{"formula": "bct elemental silicon", "sg": "No. 139", "case": "uniaxial strain ∥ [001]: -0.75%", "observed": "unstrained Si (Fd-3m): volume = 20.02 Å³/atom (300 K, diffraction)", "xc": "r²SCAN", "volume [Å³/atom]": 21}
{"formula": "PdFeMn₂", "sg": "No. 25", "case": "pressurized to 4 GPa", "xc": "r²SCAN", "net moment [μB/atom]": 2.8}
{"formula": "Zn₂PtHf₃", "sg": "No. 164", "xc": "HSE06", "density of states within about 0.2 eV of the Fermi level [states/eV per atom]": 0.714}
{"formula": "Ni₂Fe₄Ti₃Hf₃", "sg": "No. 139", "xc": "PET-OMat-S (machine-learned potential)", "volume [Å³/atom]": 14}
{"formula": "Sc₃CaN", "sg": "No. 221", "xc": "HSE06", "energy of formation [eV/atom]": -0.4}
{"formula": "GaSc₂YN₄", "sg": "No. 65", "xc": "optB86b-vdW", "hole mass (harmonic mean over directions) [m_e]": 0.364}
{"formula": "Au₂Be", "sg": "No. 139", "xc": "PBEsol", "volume [Å³/atom]": 14}
{"formula": "SrB₂PtO₆", "sg": "No. 148", "xc": "revPBE0", "calculated smallest direct gap [eV]": 4.995}
{"formula": "InAu₃Sc₄", "sg": "No. 166", "case": "(101̄0) plane strained biaxially by +1%", "xc": "PET-OMat-S (machine-learned potential)", "lowest optical phonon at the zone centre (negative if imaginary) [cm⁻¹]": 17.33}
{"formula": "Zn₂CuZr", "sg": "No. 216", "xc": "HSE06", "remark": "doubtful: it includes the strain energy of another functional's geometry", "energy of formation [eV/atom]": -0.2}
{"formula": "ScZrY₂P₂", "sg": "No. 71", "case": "(001) plane strained biaxially by +1.6%", "xc": "HSE06", "volume [Å³/atom]": 21}
{"formula": "Zn₇P", "sg": "No. 225", "xc": "PET-MAD-S 1.6 (machine-learned potential)", "shear modulus (Hill average) [GPa]": 14.84, "Young's modulus (Hill average) [GPa]": 41.92, "elastic constant C11 [GPa]": 146.4, "elastic constant C12 [GPa]": 46.33, "elastic constant C44 [GPa]": 4.45, "Poisson's ratio (Hill average)": 0.412}
{"formula": "Na3InI2Cl4", "sg": "P-1", "case": "+2% biaxial strain in the (001) plane", "xc": "PBEsol", "energy relative to the unstrained cell [meV/atom]": 1.964, "mean in-plane stress, positive in tension [GPa]": 0.525}
{"formula": "TaNaLi₂S₄", "sg": "No. 111", "case": "(001) plane strained biaxially by +1.5%", "xc": "r²SCAN", "energy relative to the unstrained cell [meV/atom]": 1.305, "mean in-plane stress, positive in tension [GPa]": 0.426}
{"formula": "FePtO3", "sg": "R-3", "xc": "r²SCAN", "remark": "not the ground state", "volume [Å³/atom]": 11}
{"formula": "TaLa₂NaS₆", "sg": "No. 146", "xc": "MACE-MPA-0+D3(BJ) (machine-learned potential)", "shear modulus (Hill average) [GPa]": 13.66, "Young's modulus (Hill average) [GPa]": 36.96, "elastic constant C11 [GPa]": 72.10, "elastic constant C12 [GPa]": 47.23, "elastic constant C13 [GPa]": 29.47, "elastic constant C33 [GPa]": 44.00}